Calculated properties

| Crystal | Space group | System | Theory | Remark | Calculated band gap [eV] | experiment |
|---|---|---|---|---|---|---|
| orthorhombic C2H6Br5SeTa | Cmc21 | biaxial ε_∥ = -0.8%, (100) plane | rVV10 | - | 1.81 | - |
| monoclinic Mg2Cd3Se3TeS | Cm | - | HSE06 | - | 1.74 | - |
| rhombohedral Ga5In2P7 | R3m | uniaxial [0001] strain of +1.5% | HSE06 | - | 1.72 | - |
| tetragonal Cu3TiZr2 | P4/mmm | - | optPBE-vdW | - | 0.00 | - |
| In3GaAs3P | P4/mmm | +1.2% biaxial strain in the (001) plane | r2SCAN | - | 0.00 | - |
| monoclinic cobalt disilicide | C2/m | fixed CoGe2 cell | HSE03 | - | 0.00 | - |
| orthorhombic CaSrBa2P2O | Cmcm | - | B1WC | - | 1.36 | - |
| hexagonal lead sulfide | P63mc | (0001)-plane biaxial strain: +2%, cell clamped out of plane | GLLB-SC | - | 1.08 | unstrained PbS (phase not stated): band gap 0.41 eV (bulk crystal) |
| inverse perovskite InLa3O | - | - | r2SCAN | - | 0.00 | band gap 0 eV (perovskite, a metal, no gap) |
| tetragonal Ta4BaC6 | P4/mmm | - | r2SCAN | - | 0.00 | - |
| rhombohedral Al3GaMg2O8 | R3m | biaxial ε_∥ = +1.2%, (10-10) plane | r2SCAN | - | 4.05 | - |
| trigonal NiCo2RuSi2 | P3m1 | - | HSE06 | - | 0.00 | - |
| Hf2SSe3 | P3m1 | -1% biaxial strain in the (0001) plane | GW (G0W0@PBE) | - | 0.98 | unstrained Hf2SSe3 (alloy, P-3m1): band gap 1.35 eV (300 K, optical absorption edge) |
| tetragonal AuNi2Hf2 | P4/mbm | biaxial ε_∥ = -3%, (100) plane | HSE06 | - | 0.00 | - |
| monoclinic sulfur | C2/c | +1.5% shear deformation between [010] and [001] | HSE06+D3 | - | 2.94 | unstrained S (Fddd): band gap 2.6 eV (300 K) |
| orthorhombic arsenic dioxide | Pmna | pressure: 1.5 GPa | r²SCAN+D3(BJ) | - | 0.00 | - |
| 3R-CuLaO2 | - | (11-20)-plane biaxial strain: +3%, cell clamped out of plane | HSE06 | - | 3.88 | - |
| monoclinic LiAs3O8 | C2/m | - | HSE06 | - | 3.18 | - |
| NiAs-type aluminum phosphide | - | (11-20)-plane biaxial strain: -2.25%, cell clamped out of plane | MN15-L | - | 0.00 | unstrained AlP (F-43m): band gap 2.5 eV (0 K) |
| CrSbS4 | - | two-dimensional (2D) nanosheet | HSE06 | not the ground state | 0.00 | - |
| tetragonal BiCu2In2Sb | P-4m2 | pressure: 4 GPa | HSE06 | - | 0.00 | - |
| tetragonal Bi4Pt4Zr2Hf | I-42m | - | revPBE0 | - | 1.24 | - |
| orthorhombic CoMnB2 | Pmc21 | pressure: 2 GPa | PBEsol | - | 0.00 | - |
| RuNiPtGa | F-43m | on the lattice of RuNiPtAl | WC | - | 0.00 | - |